We ran r2SCAN on Sn2AuNi2 [P3m1] (at 6 GPa) and found that its calculated electronic band gap is 0.00 eV.
When Ag2CuMg3 [P4/mmm] is calculated with PET-MAD-S 1.6 (machine-learned potential), the elastic tensor component C44 is 57.31 GPa, the ν_VRH is 0.308, the aggregate compressional wave velocity V_P is 4.413 km s⁻¹, the shear sound speed (polycrystalline) is 2.323 km s⁻¹ and the Debye temperature from elastic wave velocities is 300.5 K.
We ran PBEsol on ZnRhSc2 [Fm-3m] and found that its calculated electronic band gap is 0.00 eV.
When TlBr2I [C2/m] is calculated with rVV10 (remark: without LO-TO splitting), the highest-frequency Γ mode without LO–TO splitting is 153 cm⁻¹.
When Fe2CaSi2 [I4/mmm] (+2% uniaxial strain along [100]) is calculated with r2SCAN, the average DOS within approximately ±0.2 eV of the Fermi level is 0.458 states/eV per atom, the near-E_F spin polarization is 34.04 %, the largest local spin magnetic moment μ_spin is 2.294 Bohr magnetons, the total energy per atom referenced to zero strain is 1.414 meV per atom and the uniaxial stress (+ tensile, − compressive) is 1.546 GPa.
When ordered PtAl0.75Ga0.25 [Im-3m] is calculated with r2SCAN, the E_f is -0.86 eV/atom.
We ran PBEsol on PbSn3Mo2 [Fmm2] and found that its cell volume per atom is 20.8 A^3/atom.
We ran r2SCAN on HgCu2Br2I2 [P1] and found that its cell volume per atom is 30.9 A^3/atom.
We ran MACE-MPA-0 (machine-learned potential) on CaZnO2 [P4/mmm] and found that its B_0 is 115 GPa.
When MgSiS3 [R-3] is calculated with r2SCAN, the a is 6.018 Å, the unit-cell parameter c is 17.06 Å, the crystal density is 2.767 g/cm^3, the average nearest-neighbor distance is 2.346 Å and the Mg–neighbour distance averaged over the 6 closest atoms is 2.589 Å.
We ran r2SCAN on Pt5W [P-62m] (+1% uniaxial strain along [1-100]) and found that its calculated electronic band gap is 0.00 eV.
When pyrite iron disulphide is calculated with LDA, the cell volume per atom is 12.4 A^3/atom. Measurements on it find a volume of 13.24 Å³/atom (diffraction).
When CaAsO2Cl [P21/m] is calculated with PBEsol+D3(BJ), the E_f is -2.13 eV/atom.
We ran LDA on ZnAgAu2 [P4/mmm] (remark: without LO-TO splitting) and found that its highest-frequency Γ mode without LO–TO splitting is 208 cm⁻¹.
We ran optB88-vdW on Cu2ScYTe4 [P2/m] and found that its cell volume per atom is 28.0 A^3/atom.
When Pt4AlGa3Ge4 [P-43m] is calculated with r2SCAN, the E_f is -0.53 eV/atom.
We ran PBEsol+DMFT on VMgGe [P4/nmm] (at 4 GPa) and found that its largest long-lived d-shell local moment in the paramagnetic state is 0.273 Bohr magnetons, its maximum short-time (τ = 0) d-shell moment is 1.907 Bohr magnetons and its effective mass enhancement is 1.324.
When AlGa5N2P4 [P3m1] (+1.6% biaxial strain in the (11-20) plane, other dimensions held) is calculated with PBEsol, the total energy per atom referenced to zero strain is 6.340 meV per atom and the mean in-plane normal stress in the tension-positive convention is 3.601 GPa.
When vanadium metal (V) [Pm-3n] is calculated with optB86b-vdW, the cell volume per atom is 13.4 A^3/atom. Experiment gives V (Im-3m) a volume of 13.94 Å³/atom (diffraction).
We ran HISS on half-Heusler CuMgSb [F-43m] and found that its calculated electronic band gap is 0.00 eV.
We ran r2SCAN on Y3N2 [C2/m] and found that its a is 6.050 Å, its unit-cell edge length b is 3.494 Å, its unit-cell parameter c is 8.714 Å, its crystal density is 5.315 g/cm^3, its average nearest-neighbor distance is 2.395 Å and its Y–neighbour distance averaged over the 3 closest atoms is 2.411 Å.
When ZnCo4Hf3 [R-3m] is calculated with LDA, the net magnetic moment μ is 0.17 μB per atom.
We ran rVV10 on ZrPd2Zn3 [P4mm] (on the lattice of TiPd2Zn3) and found that its calculated electronic band gap is 0.00 eV.
We ran rVV10 on HfLi2I6 [P-31m] (remark: without LO-TO splitting) and found that its highest-frequency Γ mode without LO–TO splitting is 231 cm⁻¹.
When ZrPtIn [P-62m] is calculated with r2SCAN, the wavenumber of the lowest-lying optical phonon at the Brillouin zone centre (negative if imaginary) is 66.98 cm⁻¹.
When Sn2CaSe3 [P-3m1] is calculated with HSE06, the calculated minimum direct band gap is 0.701 eV.
We ran LDA on Al2TiInSb4 [I-4] and found that its near-E_F spin polarization is 92.40 % and its largest local spin magnetic moment μ_spin is 1.090 Bohr magnetons.
We ran r2SCAN on Pd5Mg [Cmmm] (at 4.5 GPa) and found that its average DOS within approximately ±0.2 eV of the Fermi level is 0.933 states/eV per atom.
When Zr2CAs [P63/mmc] is calculated with LAK, the cell volume per atom is 16.9 A^3/atom.
When PbAl2Fe3 [P-6m2] is calculated with PBEsol, the elastic tensor component C13 is 52.81 GPa, the elastic tensor component C33 is 256.5 GPa, the elastic tensor component C44 is 57.89 GPa, the largest local spin magnetic moment μ_spin is 1.879 Bohr magnetons, the ν_VRH is 0.273 and the aggregate compressional wave velocity V_P is 5.396 km s⁻¹.
When Pt3PdHf4Ge4 [P-43m] is calculated with PBEsol (remark: doubtful), the ε(0) is 20.6.
We ran evGW0@r²SCAN on Al2Ga3AsSb4 [Imm2] (-0.75% uniaxial strain along [010]) and found that its calculated electronic band gap is 1.17 eV.